{"formula": "MgCdZn2S4", "sg": "P3m1", "xc": "SevenNet-0 (machine-learned potential)", "atomic volume [A^3/atom]": 22.4}
{"formula": "TaWMoN3", "sg": "R3", "xc": "optB88-vdW", "atomic volume [A^3/atom]": 10.5}
{"formula": "GeS2", "sg": "Ibam", "case": "biaxially strained by -1.2% in the (001) plane", "xc": "r2SCAN+D3(BJ)", "atomic volume [A^3/atom]": 25.2, "measured": "unstrained GeS2 (I-42d): volume = 22.88 Å³/atom (diffraction)"}
{"formula": "ordered SnS0.5Te0.5", "sg": "Cm", "case": "-3% [100] uniaxial strain", "xc": "DFT-PBEsol", "atomic volume [A^3/atom]": 26.8}